Computed values

| formula | space group | functional | average volume per atom [Å³/atom] | experiment |
|---|---|---|---|---|
| rhombohedral CaBi2Se4 | R-3m | r2SCAN+rVV10 | 28.3 | - |
| Pb2Te3 | C2/c | r2SCAN+rVV10 | 34.0 | - |
| orthorhombic KMoO2(PO4) | Fddd | r2SCAN | 14.8 | - |
| triclinic C10H26O6P2Sn | P-1 | r2SCAN+rVV10 | 9.0 | volume 9.46 Å³/atom (150 K, diffraction) |